Simulation summary

Formula & Space group & Case & Theory & Remark & Result & experimental value \\
\hline
La$_{4}$Ti$_{3}$O$_{12}$ & R-3, No. 148 & -2% equibiaxial strain in (11-20) & DFT (r2SCAN) & - & c-axis lattice parameter 25.68 Å; ρ 6.484 g cm⁻³; average distance from each atom to its closest neighbor 2.012 Å; min. O–1NN distance 1.853 Å; largest O–ligand distance in the first coordination shell 2.108 Å; strain along the (11-20) plane normal 1.444 % & unstrained La4Ti3O12 (R-3): a = 5.561, c = 26.24 Å (diffraction) \\
CuZnHgBSe4 & I-4 & -0.5% uniaxial strain along [100] & hybrid DFT (HSE06) & - & c-axis lattice parameter 10.57 Å; ρ 6.466 g cm⁻³; average distance from each atom to its closest neighbor 2.242 Å; min. Se–1NN distance 2.073 Å; largest Se–ligand distance in the first coordination shell 2.073 Å & - \\
In4C3 & R-3m & +1.5% uniaxial strain along [11-20] & DFT (r2SCAN) & - & c-axis lattice parameter 29.25 Å; ρ 6.870 g cm⁻³; average distance from each atom to its closest neighbor 2.236 Å; min. C–1NN distance 2.197 Å; largest C–ligand distance in the first coordination shell 2.474 Å; avg. transverse strain ε$_{T}$ -0.439 % & - \\
V$_{6}$Ga$_{2}$C & I4/mmm, No. 139 & +0.75% equibiaxial strain in (100) & DFT (r2SCAN) & - & c-axis lattice parameter 6.994 Å; ρ 6.625 g cm⁻³; average distance from each atom to its closest neighbor 2.155 Å; min. C–1NN distance 1.976 Å; largest C–ligand distance in the first coordination shell 2.034 Å & - \\
gallium monosulfide (GaS) & R-3m, No. 166 & -1.2% axial strain in the [11-20] direction & HSE06+D3 & - & c-axis lattice parameter 23.62 Å; ρ 3.885 g cm⁻³; average distance from each atom to its closest neighbor 2.321 Å; min. S–1NN distance 2.321 Å; largest S–ligand distance in the first coordination shell 2.329 Å; avg. transverse strain ε$_{T}$ -0.173 % & unstrained GaS (3-layer polytype, R-3m): a = 3.605, c = 23.45 Å (powder X-ray diffraction); unstrained GaS (P63/mmc): density = 3.86 g/cm³ (298 K) \\
NaVS$_{2}$ & R3m, No. 160 & -2% axial strain in the [11-20] direction & DFT (PBEsol) & not the ground state & c-axis lattice parameter 19.88 Å; ρ 3.256 g cm⁻³; average distance from each atom to its closest neighbor 2.515 Å; min. S–1NN distance 2.416 Å; largest S–ligand distance in the first coordination shell 2.435 Å; avg. transverse strain ε$_{T}$ 0.920 % & unstrained NaVS2 (R3m): a = 3.346, c = 21.02 Å (diffraction) \\
Rh4CuAl3 & R-3m & +0.5% uniaxial strain along [1-100] & DFT (r2SCAN) & - & c-axis lattice parameter 20.56 Å; ρ 8.818 g cm⁻³; average distance from each atom to its closest neighbor 2.546 Å; min. Al–1NN distance 2.530 Å; largest Al–ligand distance in the first coordination shell 3.007 Å; avg. transverse strain ε$_{T}$ -0.140 % & - \\
CSe2 & Cmce & at 3 GPa & r²SCAN+D3(BJ) & doubtful & c-axis lattice parameter 8.639 Å & - \\
CaAg$_{2}$Si$_{2}$ & I4/mmm, No. 139 & +2.4% equibiaxial strain in (100) & DFT (r2SCAN) & - & c-axis lattice parameter 10.80 Å; ρ 5.278 g cm⁻³; average distance from each atom to its closest neighbor 2.613 Å; min. Ag–1NN distance 2.616 Å; largest Ag–ligand distance in the first coordination shell 2.655 Å; strain along the (100) plane normal -1.692 % & - \\
K$_{6}$Fe$_{2}$O$_{5}$ & Cm, No. 8 & -0.8% axial strain in the [001] direction & hybrid DFT (HSE06) & - & c-axis lattice parameter 6.646 Å; ρ 2.682 g cm⁻³ & - \\
LiLa$_{2}$FeO$_{6}$ & R-3, No. 148 & -2% equibiaxial strain in (11-20) & hybrid DFT (HSE06) & not the ground state & c-axis lattice parameter 12.79 Å; ρ 6.651 g cm⁻³; average distance from each atom to its closest neighbor 1.962 Å; min. Li–1NN distance 1.983 Å; largest Li–ligand distance in the first coordination shell 2.027 Å; strain along the (11-20) plane normal 1.493 % & - \\
Sc$_{2}$AsTe & R-3m, No. 166 & +3% axial strain in the [11-20] direction & DFT (r2SCAN) & - & c-axis lattice parameter 19.87 Å; ρ 5.216 g cm⁻³; average distance from each atom to its closest neighbor 2.770 Å; min. Sc–1NN distance 2.700 Å; largest Sc–ligand distance in the first coordination shell 3.013 Å; avg. transverse strain ε$_{T}$ -0.743 % & - \\